DFT results

compound & symmetry & case & experiment & theory & result \\
\hline
In7AlAs8 & Amm2 & - & - & r²SCAN & theoretical Eg^dir 0.353 eV \\
monoclinic Ga2Se3 & - & +0.5% uniaxial strain along [010] & unstrained Ga2Se3 (β, Cc): band gap 1.98 eV (300 K, electrical) & HSE & theoretical Eg^dir 2.123 eV; strain energy 0.043 meV per atom; uniaxial tensile stress (negative in compression) 0.218 GPa \\
SrO2 & #62 & +0.8% biaxial strain in the (001) plane & - & r²SCAN & theoretical Eg^dir 3.298 eV \\
rhombohedral perovskite BiAlO3 & - & +2% biaxial strain in the (10-10) plane, other dimensions held & - & GW (G₀W₀@HSE06) & theoretical Eg^dir 4.503 eV \\
ordered Sc0.25Al0.75N & #160 & - & - & HSE & theoretical Eg^dir 4.497 eV \\
cubic inverse perovskite Ca3GeO & - & at 2 GPa & Ca3GeO (Imma): optical gap 0.8 eV (from a Tauc plot for a direct gap, at room temperature, by diffuse reflectance, on a pressed powder) & HSE & theoretical Eg^dir 0.485 eV; median energy of optical excitations 3.211 eV \\
Ca4Cd2As2BiSb & #8 & - & - & PBEsol+D3 & theoretical Eg^dir 0.472 eV \\
Y6WS12 & #148 & - & - & B3PW91 & theoretical Eg^dir 1.797 eV \\
InSeCl7 & P1 & - & - & GW (G₀W₀@r2SCAN) & theoretical Eg^dir 5.330 eV \\
Mg6SSeTe4 & P3m1 & +1.12% shear strain between [0001] and [11-20] & - & HSE & theoretical Eg^dir 2.651 eV; harmonic mean of the directional hole effective masses 0.574 m_0; strain energy 0.151 meV per atom; shear stress 0.140 GPa \\
ordered Sb2S1.5SeTe0.5 & #156 & -1.5% uniaxial strain along [1-100] & - & DFT-LDA & theoretical Eg^dir 0.485 eV \\
Sr2SeI2 & P-3m1 & on the lattice of Sr2TeI2 & - & DD-r2SCANH & theoretical Eg^dir 5.167 eV \\
ScZrTaO6 & #102 & - & - & DD-RSH-CAM & theoretical Eg^dir 5.987 eV \\
Ag3AuHg2O8 & P-1 & - & - & evGW0@r2SCAN & theoretical Eg^dir 1.888 eV \\
BiF3 & #194 & at 7.5 GPa & - & r2SCANh & theoretical Eg^dir 6.913 eV; median energy of optical excitations 9.505 eV \\
Ag3YGa2Se6 & #82 & - & - & HSE & theoretical Eg^dir 1.933 eV \\